formula  space group  case  method  remark  result  observed
Pt4Cu3Ag2  #44  -  PET-OMat-S (machine-learned potential)  -  lowest optical phonon frequency at Γ (imaginary shown as negative) 68.93 cm⁻¹  -
Sr4Pd8Bi3Sb  #42  biaxially strained by -3% in the (010) plane  PET-OMAD-S (machine-learned potential)  -  volume per atom 22.9 Å³ per atom  -
LiScBi2O6  #146  -  r²SCAN  -  volume per atom 13.8 Å³ per atom  -
CuS2C2O6F6  #2  under uniaxial strain of -0.5% in the [010] direction  rev-vdW-DF2  -  volume per atom 12.6 Å³ per atom  unstrained CuS2C2O6F6 (P-1): volume = 13.02 Å³/atom (diffraction)
BeHg6Te7  #146  -  PET-OMAD-S (machine-learned potential)  -  volume per atom 32.4 Å³ per atom  -
GeSi10C3  #160  -  LDA  doubtful: it includes the strain energy of another functional's geometry  enthalpy of formation 0.62 eV per atom  -
Ga3AlN4  Cm  -  HSE06@PBE  -  theoretical direct gap Eg,dir 3.713 eV  Ga3AlN4 (alloy, P63mc): band gap = 3.95 eV (film, 106 nm, 300 K, spectroscopic ellipsometry)
La3Cu  Pnma  -  PET-OMat-S (machine-learned potential)  -  lowest optical phonon frequency at Γ (imaginary shown as negative) 27.63 cm⁻¹  -
Pt2Pd3  #139  -  HSE  -  bulk modulus B 218 GPa  -
CIN  #129  -  LDA  -  elastic tensor component C44 4.22 GPa  -
VGaF3  #221  (001) plane strained biaxially by +2%, remaining dimensions unchanged  PBEsol+DMFT  -  highest long-lived on-site d-electron moment in the paramagnetic (PM) phase 2.952 μ_B; largest instantaneous d-electron local moment 2.992 μ_B  -
CdHgZn2S4  #39  -  PET-OMAD-S (machine-learned potential)  -  bulk modulus B 67 GPa  -
Pt3S3Se2Te  #156  -  rev-vdW-DF2  -  volume per atom 19.8 Å³ per atom  -
Cd6Zn2Se5Te3  P3m1  -  r²SCAN  -  unit-cell edge length a 4.364 Å; lattice parameter c 28.71 Å; mass per unit volume 5.550 g cm⁻³; mean nearest-neighbour (NN) spacing 2.627 Å  -
RhN2  #58  under uniaxial strain of -0.8% in the [010] direction  BLYP  -  DOS near EF (about ±0.2 eV) 0.552 states/eV per atom  -
MnPd2Co  #139  -  PBEsol+DMFT  -  highest long-lived on-site d-electron moment in the paramagnetic (PM) phase 3.890 μ_B; largest instantaneous d-electron local moment 3.991 μ_B  -
α-NbO2  -  pressurized to 1.5 GPa  HSE  without LO-TO splitting  ω_max(Γ) 842 cm⁻¹  -
Ge3SiC4  P-6m2  -1% uniaxial strain along [11-20]  r²SCAN+rVV10  -  unit-cell edge length a 3.183 Å; lattice parameter c 13.77 Å; mass per unit volume 4.066 g cm⁻³; mean nearest-neighbour (NN) spacing 1.830 Å; shortest Si–X distance (X in the first shell) 1.829 Å; maximum distance from Si to its first-shell neighbors 1.838 Å  -
rock-salt InP  -  -  AM05  -  DOS near EF (about ±0.2 eV) 0.551 states/eV per atom; ⟨vF⟩ 7.331 10⁵ m/s  -
Cd6S5Se  #160  pressurized to 1 GPa  r²SCAN  -  unit-cell edge length a 4.169 Å; lattice parameter c 61.23 Å; mass per unit volume 4.939 g cm⁻³; mean nearest-neighbour (NN) spacing 2.543 Å; shortest Se–X distance (X in the first shell) 2.608 Å; maximum distance from Se to its first-shell neighbors 2.640 Å  -
Ca2WSeO8  #13  under uniaxial strain of +2.25% in the [100] direction  r²SCAN  -  conduction-band effective mass 1.04 m_e  -
HfTiZr4In4  #83  -  r²SCAN  doubtful  DOS near EF (about ±0.2 eV) 0.691 states/eV per atom; maximum local spin moment 1.471 μ_B  -
MgPb3Se2Te2  #160  (10-10) plane strained biaxially by -3%, remaining dimensions unchanged  HSE  -  mean nearest-neighbour (NN) spacing 2.952 Å; shortest Pb–X distance (X in the first shell) 2.983 Å; maximum distance from Pb to its first-shell neighbors 3.187 Å  -
TaIr  #62  -  r²SCAN+rVV10  -  enthalpy of formation -0.62 eV per atom  -
Fe3Al  #225  -3.6% strain along the [111] axis, no transverse cell relaxation  MEAM (force field)  -  elastic strain energy 15.57 meV per atom; axial stress under uniaxial loading (tensile positive) -12.17 GPa  -
Mn2GeBr6  #162  P-31m ordering, 33% unlike pairs  rev-vdW-DF2  -  maximum local spin moment 4.413 μ_B; E_rel (reference: P-31m ordering, 67% unlike pairs) 4.052 meV per atom  -
Hf2CrZn  P4/mmm  on the lattice of Ti2CrZn  HSE  -  elastic tensor component C44 -371.4 GPa  -
TiInBr6  R-3  -  SevenNet-l3i5 (machine-learned potential)  -  enthalpy of formation -1.08 eV per atom  -
TaMnCu6  P4/mmm  -  rVV10  doubtful  MCA energy (positive for easy-axis anisotropy) 0.014 meV per atom; Ku 0.169 MJ/m³  -
SrMg2Au2Al2  R-3m  -  HSE  -  bulk modulus B 58 GPa  -
NaCuCoTeSe  P3m1  -  PET-OMat-S (machine-learned potential)  without LO-TO splitting  ω_max(Γ) 219 cm⁻¹  -
BaCoSn3  #107  -  SevenNet-l3i5 (machine-learned potential)  -  elastic tensor component C44 13.53 GPa; νH 0.369; longitudinal sound velocity vl (polycrystalline) 3.398 km s⁻¹; speed of sound (shear waves, polycrystal) 1.547 km s⁻¹; Debye temperature (elastic) 174.9 K  -